Computed values

[r2SCAN] Cd11In (I41/amd), (001) surface: work function = 4.10 eV
[r2SCAN] FeCoB (#69), (100)-oriented surface: work function = 5.04 eV
[PBEsol] Sm3TiSb5 (P63/mcm), (11-20) surface: work function = 3.64 eV
[r2SCAN] Ta3N (#182), (11-20)-oriented surface: work function = 4.78 eV
[r2SCAN] Li4MgAu (#191), (20-21)-oriented surface: work function = 2.93 eV
[r2SCAN] Sc2SnSb (Cmcm), (010) surface: work function = 4.29 eV
[r2SCAN] cubic trivanadium silicide, (211)-oriented surface: work function = 3.99 eV; vs experiment: V3Si (A15 (beta-tungsten structure), Pm-3n): work function = 4.4 eV ((001) face, previous measurement quoted)
[r2SCAN] Mg2Pt2Ga (#71), (001)-oriented surface: work function = 3.17 eV